{"formula": "Cu3MgO4", "sg": "Pm, No. 6", "xc": "SevenNet-l3i5 (machine-learned potential)", "V/N [A^3/atom]": 11.5}
{"formula": "Pt3Te8V", "sg": "P2/m, No. 10", "xc": "PBE+D3(BJ)", "average of the 3 shortest interatomic distances from the Te site [angstrom]": 2.706}
{"formula": "GeMgO6Sn2", "sg": "R3, No. 146", "xc": "GGA-PBE", "electron band mass [m_e]": 0.82}
{"formula": "cubic lanthanum cobalt oxide", "sg": "Pm-3m, No. 221", "xc": "r2SCAN meta-GGA", "electronic density of states near the Fermi level (within about 0.2 eV) [states/eV per atom]": 0.762, "spin polarization near the Fermi level [%]": -79.32}
{"formula": "Br4MgZn", "case": "freestanding sheet", "xc": "DFT-LDA", "formation energy from the elements [eV/atom]": -1.42}
{"formula": "GaIn3O6", "sg": "R3, No. 146", "case": "(0001) plane strained biaxially by -1.2%", "xc": "r²SCAN+D3(BJ)", "V/N [A^3/atom]": 11.7}
{"formula": "Ga3In2N9Sc3Y", "sg": "P31m, No. 157", "case": "-2% uniaxial deformation along [1-100]", "xc": "PET-MAD-S 1.6 (machine-learned potential)", "V/N [A^3/atom]": 11.2}
{"formula": "magnesia", "sg": "P4/mmm, No. 123", "xc": "rev-vdW-DF2", "V/N [A^3/atom]": 16.1, "experimental value": "MgO (Fm-3m): volume = 9.35 Å³/atom (300 K, diffraction)"}
{"formula": "MgSe2Sn", "sg": "P4/nmm, No. 129", "xc": "DFT-LDA", "remark": "doubtful: it includes the strain energy of another functional's geometry", "formation energy from the elements [eV/atom]": -0.56}
{"formula": "GaSSeTl", "case": "freestanding sheet", "xc": "DFT-LDA", "mean 2D Young's modulus [N/m]": 58.54}
{"formula": "Nb2MoSi6", "sg": "C222", "case": "-2.25% biaxial strain in the (001) plane, other dimensions held", "xc": "r2SCAN meta-GGA", "electronic density of states near the Fermi level (within about 0.2 eV) [states/eV per atom]": 0.330, "strain energy per atom [meV/atom]": 21.94, "average in-plane normal stress (+ tensile, − compressive) [GPa]": -11.41}
{"formula": "Al2PSb", "sg": "P3m1, No. 156", "xc": "PET-OMAD-S (machine-learned potential)", "formation energy from the elements [eV/atom]": -0.27}
{"formula": "wurtzite aluminium antimonide", "xc": "GGA-PBEsol", "c33 [GPa]": 110.0, "c44 [GPa]": 22.50}
{"formula": "PtSe4Ti", "sg": "P2/m, No. 10", "case": "using the TiPtS4 cell parameters", "xc": "PBE+D3(BJ)", "mean NN distance [angstrom]": 2.499, "average of the 3 shortest interatomic distances from the Se site [angstrom]": 2.509}
{"formula": "Mg2S3SeZn2", "sg": "P3m1, No. 156", "case": "using the Cd2Zn2S3Se cell parameters", "xc": "HSE06@PBE", "calculated direct gap Eg,dir [eV]": 2.785}
{"formula": "AlGa3In2Sb6", "sg": "P3m1, No. 156", "case": "sheared by +3% between the [1-100] and [11-20] axes", "xc": "PBE+D3(BJ)", "strain energy per atom [meV/atom]": 2.121, "shear stress [GPa]": 0.776}
{"formula": "Ga2InSb3", "sg": "Imm2, No. 44", "case": "(001) plane strained biaxially by +1%", "xc": "PBE+D3(BJ)", "calculated bandgap [eV]": 0.00}
{"formula": "NiO6Ti2Zn", "sg": "R3, No. 146", "xc": "PET-OMat-S (machine-learned potential)", "bulk modulus B0 [GPa]": 172}
{"formula": "CuPt-ordered InGaP2", "sg": "R3m", "case": "+0.5% uniaxial strain along [0001]", "xc": "GGA-PBEsol", "length of lattice vector a [angstrom]": 3.994, "unit-cell parameter c [angstrom]": 19.77, "crystallographic density Dx [g/cc]": 4.495, "mean NN distance [angstrom]": 2.406, "d_min(Ga–first shell) [angstrom]": 2.353, "distance from gallium to the furthest atom in its first coordination sphere [angstrom]": 2.420}
{"formula": "GaInS2", "case": "freestanding sheet, using the InGaSe2 cell parameters", "xc": "GGA-PBEsol", "mean NN distance [angstrom]": 2.473, "vertical distance between the top and bottom atoms [angstrom]": 4.749, "average of the 3 shortest interatomic distances from the S site [angstrom]": 2.473}
{"formula": "Ni4Pd3", "sg": "R-3m, No. 166", "case": "ferromagnetic", "xc": "DFT-LDA", "magnetic moment [μB/atom]": 0.45}
{"formula": "GaInSb2", "sg": "P3m1, No. 156", "case": "+1% uniaxial deformation along [11-20]", "xc": "HSEsol", "remark": "doubtful: the step to a band edge, which was taken from another method's bands, may not hold here", "calculated bandgap [eV]": 0.00, "experimental value": "unstrained Ga0.5In0.5Sb (alloy, F-43m): band gap = 0.43 eV"}
{"formula": "Cd2SSe3Zn2", "sg": "Pm, No. 6", "xc": "GGA-PBEsol", "V/N [A^3/atom]": 24.3}
{"formula": "F4In2Ni", "sg": "I4/mmm, No. 139", "xc": "r²SCAN+rVV10", "remark": "not the ground state", "formation energy from the elements [eV/atom]": -1.94}